First-principles data

HSE06+D3 predicts that UPb₂O₅ [Pbca, #61] has a calculated E_gap of 3.14 eV.

When GeSe (orthorhombic, Pnma) is measured, the band gap is 1.16 eV. HSE gives GeSe [Ama2, #40] a calculated E_gap of 0.71 eV.

HSE predicts that Y₂O₄ [C2/m, #12] has a calculated E_gap of 5.05 eV.

Experiment gives V2O5 (layered bulk V2O5, Pmmn) an optical gap of 2.35 eV (optical measurement from earlier literature). DD-RSH-CAM gives V2O5 [C2/m] a calculated E_gap of 5.00 eV.

HSE gives La₃AsTe₃ [R3c, #161] a calculated E_gap of 1.29 eV.

HSE predicts that W₃Te₂Se₄ [Cmcm, #63] has a calculated E_gap of 1.44 eV.

HSE gives Sr2SbAs3O12 [P-31m] a calculated E_gap of 5.26 eV.

r2SCANh predicts that Li11CuZr4Nb4Te8O48 [P1] has a calculated E_gap of 1.52 eV.

HSE gives SnHgCs₂S₄ [P1̄, #2] a calculated E_gap of 3.07 eV.

In experiments on LaIr2Si2 (P4/nmm), the band gap is 0 eV (a metal, no gap). r²SCAN gives LaIr2Si2 [P4/nmm] a calculated E_gap of 0.00 eV.

HSE gives IrAl₃La₂Ba₆O₁₅ [Cmc2₁, #36] a calculated E_gap of 4.12 eV.

HSEsol predicts that BiSn₁₂Cd₆Mg₆P₂₃ [P1, #1] has a calculated E_gap of 1.49 eV.

HSE predicts that Mg₂₅Cs₂Te₂₆ [P4̄m2, #115] has a calculated E_gap of 2.43 eV.

HSE predicts that W₈TaGaSe₃S₁₅ [P3̄m1, #164] has a calculated E_gap of 1.42 eV.

Experiment gives Sr2Sb2O7 (Imma) a band gap of 3.86 eV. HSE gives Sr₂Sb₂O₇ [Fd3̄m, #227] a calculated E_gap of 0.07 eV.

Measurements on As2Te3 (alpha, monoclinic, C2/m) find a band gap of 0.46 eV. HSE predicts that As₂Te₃ [P3̄1c, #163] has a calculated E_gap of 0.63 eV.

HSEsol gives PbK₂I₄ [Cmmm, #65] a calculated E_gap of 3.58 eV.

HSE predicts that Mo₂Cs₃N₅ [I4₁, #80] has a calculated E_gap of 2.48 eV.

r2SCANh predicts that Sc₂Be₁₅Ge₁₅N₃₂ [P1, #1] has a calculated E_gap of 4.86 eV.

r²SCAN gives elpasolite LaNaCs₂F₆ a calculated E_gap of 7.62 eV.

HSE predicts that Sr₄Sb₂O [I4mm, #107] has a calculated E_gap of 1.57 eV.

HSE predicts that SnTiF₈ [Cmmm, #65] has a calculated E_gap of 5.95 eV.

HSE gives In3P6N13 [R3m] a calculated E_gap of 3.87 eV.

HSE gives ErCuO2 [P63/mmc] (remark: 4f levels left out) a calculated E_gap of 3.98 eV.

As measured, Cu3SbS3 (phase not stated) has a band gap of 1.83 eV (approximate value). HSE06+D3 gives Cu₃SbS₃ [Pnma, #62] a calculated E_gap of 1.74 eV.

r2SCAN+U+rVV10 gives CuMg(OH)4 [P-1] a calculated E_gap of 2.36 eV.

r²SCAN predicts that Y₅Gd₃O₁₂ [P1, #1] has a calculated E_gap of 4.24 eV.

HSE gives B₄As₃P [Pmn2₁, #31] a calculated E_gap of 1.68 eV.

HSE predicts that CrGaMn₂S₄ [P3̄m1, #164] has a calculated E_gap of 1.65 eV.

r²SCAN predicts that Al₂PI₂Cl [I4̄2d, #122] has a calculated E_gap of 2.78 eV.

HSE gives Cu4Si4As4SeS3 [Pm] a calculated E_gap of 1.18 eV.

HSE gives BiTeO₃Cl [Pnma, #62] a calculated E_gap of 4.72 eV.